DFT results

When tetragonal CaCl4Ge (space group #129) is calculated with rev-vdW-DF2, the calculated bandgap energy is 2.97 eV.
We ran PBE+D3(BJ) on W2Mo2S3Se5 (space group P3m1) (+1.5% biaxial strain in the (0001) plane) and found that its calculated bandgap energy is 0.53 eV.
We ran LDA (VWN) on HfScAuGa (space group F-43m) and found that its calculated bandgap energy is 0.00 eV.
When tetragonal ordered Ba0.5Ca0.5Hf0.5Ti0.5O3 (space group #82) (at 5 GPa) is calculated with LDA, the calculated bandgap energy is 2.84 eV.
When monoclinic sodium cobalt oxide (NaCoO2) (space group #12) (on the lattice of NaFeO2) is calculated with HSE06, the calculated bandgap energy is 3.63 eV.
We ran r2SCAN on GeHfO3 (space group Amm2) and found that its calculated bandgap energy is 2.83 eV.
When alpha-AlF3 (space group R-3c) (on the lattice of GaF3) is calculated with HSE06@PBE, the calculated bandgap energy is 9.86 eV. As measured, unstrained AlF3 (R-3c) has a band gap of 11.0 eV (approximate value).
When RbLuSe2 (space group R-3m) (+3% uniaxial strain along [0001], other dimensions held) is calculated with HSE06 (remark: doubtful), the calculated bandgap energy is 2.21 eV.
We ran HSE06 on pyrochlore Hf2Lu2O7 (space group #227) and found that its calculated bandgap energy is 4.25 eV.
We ran HSE06@PBE on BiPO4 (space group Cmcm) (+1.5% biaxial strain in the (010) plane) and found that its calculated bandgap energy is 5.21 eV. Measurements on unstrained BiPO4 (P21/c) find a band gap of 3.92 eV (powder, diffuse reflectance).
When trigonal ordered InSe0.75S0.25 (space group #156) is calculated with r2SCAN+D4, the calculated bandgap energy is 0.92 eV.
We ran HSE06@PBE on tetragonal WO3 (space group P4/ncc) and found that its calculated bandgap energy is 2.37 eV. Measurements on WO3 (P21/c) find a band gap of 2.76 eV.
We ran LDA on cubic strontium tin titanium oxide (Sr2SnTiO6) (space group #225) and found that its calculated bandgap energy is 3.09 eV.
When monoclinic intermetallic Co6Pd (space group #12) (-2% biaxial strain in the (100) plane) is calculated with PBE, the calculated bandgap energy is 0.00 eV.
When trigonal ordered Ga0.5Al0.5N (space group #156) (+0.75% biaxial strain in the (0001) plane) is calculated with HSE06@PBE, the calculated bandgap energy is 3.91 eV.
When tetragonal barium strontium zirconium oxide (Ba2SrZr3O9) (space group #123) (on the lattice of Ba2SrTi3O9) is calculated with HSE06, the calculated bandgap energy is 5.01 eV.
We ran GLLB-SC on Cd2Sc2O5 (space group P-3m1) (at 4 GPa) and found that its calculated bandgap energy is 2.97 eV.
We ran r2SCAN+D3(BJ) on monoclinic magnesium tin oxide (MgSn5O6) (space group #8) (at 3 GPa) and found that its calculated bandgap energy is 0.56 eV.
When cubic cesium aluminum oxide (CsAlO2) (space group #227) is calculated with HSE06@PBE, the calculated bandgap energy is 6.22 eV.
When orthorhombic tin silicide (Sn2Si) (space group #74) (+1% uniaxial strain along [010]) is calculated with PBE, the calculated bandgap energy is 0.00 eV.
We ran PBEsol on orthorhombic europium zinc silicide (EuZnSi) (space group #71) (+1.6% biaxial strain in the (100) plane) and found that its calculated bandgap energy is 0.00 eV.
We ran r2SCAN on orthorhombic C3Hf3OZr (space group #47) and found that its calculated bandgap energy is 0.00 eV.
We ran LDA on MgZnGe2O4 (space group Pm) (Pm order with 50% unlike pairs) and found that its calculated bandgap energy is 1.82 eV.
When tetragonal BaO2 (+1% biaxial strain in the (110) plane) is calculated with GLLB-SC, the calculated bandgap energy is 5.58 eV.